Calculated properties

formula; space group; theory; remark; transverse acoustic velocity vT in polycrystalline form [km/s]; Debye temperature ΘD from the average sound velocity [K]; experiment
monoclinic Al₃AsP₂O₁₂; C2, No. 5; MACE-MPA-0+D3(BJ) (machine-learned potential); -; 3.261; 449.7; -
orthorhombic Ta₂NbMoCo₁₂; Imm2, No. 44; MACE-MPA-0 (machine-learned potential); -; 3.041; 441.8; -
hexagonal YMn₆Sn₅Ge; P6̄m2, No. 187; MACE-MPA-0 (machine-learned potential); -; 2.775; 347.9; -
orthorhombic Mg₃ZnS₂O₂; Cmmm, No. 65; BLYP+D3; -; 4.092; 554.3; -
monoclinic Pd₄Si₃Ge; Pm, No. 6; MACE-MPA-0 (machine-learned potential); -; 2.624; 353.9; -
monoclinic K₄Na₄AsPCl₂; Pm, No. 6; PET-OMat-S (machine-learned potential); -; 1.655; 173.9; -
orthorhombic TiSnGe₄Si₂O₁₆; Pmm2, No. 25; MACE-MPA-0 (machine-learned potential); -; 4.894; 757.5; -
In2Al2Se5S; C2; PET-MAD-S 1.6 (machine-learned potential); -; 2.361; 279.2; -
rhombohedral KNaNb₂O₆; R3, No. 146; SevenNet-l3i5 (machine-learned potential); -; 2.283; 324.5; KNaNb2O6 (alloy, Amm2): Debye temperature = 513.1 K (from elastic constants, ultrasonic interferometry at 2.7-10.8 GPa)
SrCa3Pd4In2; P1; SevenNet-0 (machine-learned potential); -; 1.567; 181.8; -
hexagonal Na₃Ba₃Bi₂P; P6̄, No. 174; SevenNet-l3i5 (machine-learned potential); -; 1.689; 172.0; -
HfZrTi2Ge4Si4; C2; PET-OMAD-S (machine-learned potential); -; 3.570; 468.9; -
cubic SrCd₃F₈; Pm3̄m, No. 221; DFT-PBEsol; -; 2.258; 315.9; -
Cd4S2TeSe; I-42m; Stillinger-Weber (force field); -; 2.416; 264.2; -
Ag2ReTcO8; I-4; DFT-r2SCAN; -; 1.433; 201.2; -
orthorhombic CdHg₂ZnS₄; Amm2, No. 38; DFT-PBEsol; -; 1.764; 206.1; -
cubic Na₃LiH₄; Pm3̄m, No. 221; PW91; -; 4.138; 577.1; -
monoclinic In₂AlGaP₃As; Cm, No. 8; GFN1-xTB (tight binding); -; 2.459; 285.2; -
monoclinic Na₂AlInSi₄O₁₂; C2, No. 5; MACE-MPA-0 (machine-learned potential); -; 4.140; 611.1; -
orthorhombic SiC₃; Imm2, No. 44; DFT-r2SCAN; -; 9.195; 1495; -
orthorhombic Hf₂SiGeO₈; Cmmm, No. 65; DFT-r2SCAN; -; 4.152; 627.9; -
monoclinic HfGeZrTiO₈; P2, No. 3; DFT-PBEsol; -; 3.013; 436.3; -
triclinic K₄Se₃S₃; P1, No. 1; PET-MAD-S 1.6 (machine-learned potential); -; 1.786; 191.3; -
monoclinic Zn₂CdHg₃S₃Te₃; Cm, No. 8; PET-OMat-S (machine-learned potential); -; 1.660; 179.7; -
rhombohedral Mg₂HfZrO₆; R3, No. 146; DFT-PBE; -; 3.530; 515.2; -
Ti2GeO6; C2; rigid-ion Morse (force field); doubtful; 2.657; 339.1; -
orthorhombic SrCa₅SnGeO₂; Amm2, No. 38; SevenNet-0 (machine-learned potential); -; 2.853; 332.6; -
orthorhombic Hf₂NbC₃; Immm, No. 71; PET-OMat-S (machine-learned potential); -; 4.000; 573.0; -
orthorhombic Ta₂V₂CN₃; Fmm2, No. 42; MACE-MPA-0 (machine-learned potential); -; 3.307; 511.0; -
Ga4SbAs3; P-43m; PET-OMat-S (machine-learned potential); -; 2.617; 293.9; -
tetragonal Mo₆MnFeAl₄; I4mm, No. 107; PET-OMat-S (machine-learned potential); -; 3.208; 436.2; -
Pd3PtGe2Si2; Pm; MACE-MPA-0 (machine-learned potential); -; 2.282; 304.6; -